{"formula": "Ba3Mn2S6", "sg": "Fmmm", "xc": "DFT-HSE06", "largest on-site spin moment [μ_B]": 3.920}
{"formula": "SnSi5C6", "sg": "Cm", "case": "neutral Si vacancy (site 1 of 5), 36-atom cell", "xc": "LAK", "remark": "doubtful: the moment doesn't fit the electron count, so bands are partly filled on this k-mesh", "total spin magnetic moment of the cell [μ_B]": 1.747, "largest on-site spin moment [μ_B]": 0.393}
{"formula": "ordered Hg₀.₂Zn₀.₈S₀.₄Te₀.₆", "sg": "Cm", "case": "(010) slab, 8.3 Å film", "xc": "DFT-r2SCAN", "VBM depth below vacuum [eV]": 5.6}
{"formula": "Co2Si", "sg": "Pnma", "case": "(110) surface, 5.8 Å film", "xc": "DFT-r2SCAN", "average distance from each atom to its closest neighbor [Å]": 2.279, "geometric slab thickness excluding atomic radii [Å]": 5.452, "shortest interatomic distance d_min [Å]": 2.237}
{"formula": "Ni5Co3Cu3", "sg": "Cm", "xc": "DFT-PBEsol", "net magnetization [μ_B/atom]": 0.7}
{"formula": "PbSn₃Ru₂", "sg": "Fmm2", "xc": "DFT-PBEsol", "density of states within about 0.4 eV of the Fermi energy [states/eV per atom]": 0.719, "shear modulus (VRH average) [GPa]": 62.77, "Hill Young's modulus E_H [GPa]": 161.8, "highest Gamma-point phonon wavenumber of the calculated cell [cm⁻¹]": 220.9, "mixing enthalpy with respect to I4/mcm RuSn₂ and I4/mcm RuPb₂ [meV atom⁻¹]": 12.48, "Poisson's ratio from the Hill-averaged bulk and shear moduli": 0.289}
{"formula": "GaIn₆P₄As₃", "sg": "Cm", "case": "neutral vacant As site (VAs) (next to 1 Ga and 3 In), 42-atom cell, from the pure elements", "xc": "MACE-MPA-0 (machine-learned potential)", "E_form [eV]": 1.8}
{"formula": "SnNiSb", "sg": "Pmn2₁", "xc": "DFT-r2SCAN", "calculated band-gap energy [eV]": 0.0}
{"formula": "TaMg₂N₃", "sg": "C2/m", "case": "(010) slab, 9.2 Å film", "xc": "optPBE-vdW", "VBM depth below vacuum [eV]": 4.7}
{"formula": "Y4Zn3Al", "sg": "R-3m", "case": "(10-10) surface, 5.8 Å film", "xc": "DFT (LDA)", "remark": "doubtful: it includes the strain energy of another functional's geometry", "E_surf [J m-2]": 1.5}
{"formula": "Ca2AlGeP", "sg": "P21/m", "case": "neutral Al vacancy, 30-atom cell, from the pure elements", "xc": "DFT-PBEsol", "remark": "doubtful: it relaxed to a cell whose proportions differ from the given one's by over 8%", "E_form [eV]": 1.9}
{"formula": "IrTiSc", "case": "(001) thin film, about 8 Å thick (on the ordered crystal's own axes)", "xc": "DFT-HSE06", "calculated band-gap energy [eV]": 0.0}
{"formula": "purple plague (Al₂Au)", "case": "Ag substituting for Au (AgAu), 1 in 8", "xc": "DFT-PBEsol", "density of states within about 0.4 eV of the Fermi energy [states/eV per atom]": 0.294}
{"formula": "MnC₂O₆", "sg": "R3̄", "case": "ultrathin sheet, 2 layers", "xc": "DFT-HSE06", "harmonic average of the effective mass of holes over crystal directions [m_0]": 1.813, "largest on-site spin moment [μ_B]": 2.820}
{"formula": "Rh₂CaB₂", "sg": "Fddd", "case": "(010) slab, 9.2 Å film", "xc": "DFT-PBEsol", "E_surf [J m-2]": 2.0}
{"formula": "ZnAl2Se4", "sg": "I-42m", "experiment": "ZnAl2Se4 (I-4): volume = 23.58 Å³/atom (diffraction)", "xc": "DFT-HSE06", "V/N [Å3/atom]": 24}
{"formula": "ordered Hf₀.₅Ti₀.₅TaGe", "sg": "I4mm", "xc": "PET-OMat-S (machine-learned potential)", "E_form [eV atom⁻¹]": -0.5}
{"formula": "CdZnO2", "sg": "Pna21", "case": "(100) surface, 5.9 Å film", "xc": "optPBE-vdW", "VBM depth below vacuum [eV]": 5.7}
{"formula": "SnPbMgSe₃", "sg": "P3m1", "case": "neutral antisite Pb on the Se sublattice (PbSe) (next to 3 Mg and 3 Sn), 54-atom cell", "xc": "DFT-HSE06", "remark": "doubtful: a hybrid seldom loses a moment, so this one has probably kept a false state from its start", "total spin magnetic moment of the cell [μ_B]": 0.000, "largest on-site spin moment [μ_B]": 0.000}
{"formula": "AuRuTa", "sg": "I4mm", "case": "(110) slab, 9.3 Å film", "xc": "WC", "calculated band-gap energy [eV]": 0.0}
{"formula": "TiSi₂", "sg": "P3₂12", "case": "Ni substituting for Ti (NiTi), 1 in 9", "xc": "DFT-PBEsol", "substitution energy [eV]": 1.8}
{"formula": "La₂Sb", "sg": "Pnma", "case": "(001) slab, 15.7 Å film", "xc": "DFT-HSE06", "density of states within about 0.2 eV of the Fermi energy [states/eV per atom]": 0.889}
{"formula": "Au₄LaBa", "sg": "I4̄m2", "xc": "BEEF-vdW", "density of states within about 0.4 eV of the Fermi energy [states/eV per atom]": 0.572}
{"formula": "Sn₃CdMg₂O₆", "sg": "P1", "case": "F substituting for O (FO) (site 2 of 3), 1 in 12", "xc": "rVV10", "remark": "doubtful: it relaxed to a cell whose proportions differ from the given one's by over 8%", "calculated largest E_g near the Fermi energy [eV]": 1.106, "calculated HOMO-LUMO gap [eV]": 0.000}
{"formula": "Sn₂Co₃Se₂", "sg": "R3̄m", "case": "Te substituting for Se (TeSe), 1 in 8", "xc": "DFT-HSE06", "remark": "doubtful: the run may have ended in a false, metastable or unconverged electronic or spin state", "density of states within about 0.4 eV of the Fermi energy [states/eV per atom]": 0.125, "spin polarization near E_F [%]": 53.69, "total spin magnetic moment of the cell [μ_B]": 16, "largest on-site spin moment [μ_B]": 1.678}
{"formula": "GaIn₅P₆", "sg": "C2", "case": "(100) slab, 12.3 Å film", "xc": "MS0", "EA [eV]": 3.8}
{"formula": "BaRuCoO5", "sg": "C2/c", "case": "(010) surface, 9.3 Å film", "xc": "WC", "remark": "doubtful", "density of states within about 0.2 eV of the Fermi energy [states/eV per atom]": 0.507, "spin polarization near E_F [%]": -63.26, "largest on-site spin moment [μ_B]": 2.568}
{"formula": "CdK₂CsF₅", "sg": "Immm", "case": "neutral antisite K on the Cs sublattice (KCs), 36-atom cell, from the pure elements", "xc": "SG4", "remark": "doubtful: it includes the strain energy of another functional's geometry", "E_form [eV]": 0.2}
{"formula": "HfTiMoNi", "case": "(110) film, about 9 Å thick, with Pt for the outermost Ni", "xc": "DFT-PBEsol", "density of states within about 0.2 eV of the Fermi energy [states/eV per atom]": 0.842}
{"formula": "NbSn2", "sg": "I4/mcm", "case": "(101) surface, 8.6 Å film", "xc": "r2SCAN+rVV10", "remark": "doubtful: it includes the strain energy of another functional's geometry", "E_surf [J m-2]": 1.2}
{"formula": "Zr₄NS", "sg": "I4₁md", "case": "(110) slab, 8.4 Å film", "xc": "HISS", "density of states within about 0.2 eV of the Fermi energy [states/eV per atom]": 0.656}
{"formula": "PdNi3", "sg": "C2/m", "case": "(010) surface, 3.9 Å film", "xc": "DFT-PBEsol", "work function φ [eV]": 4.7}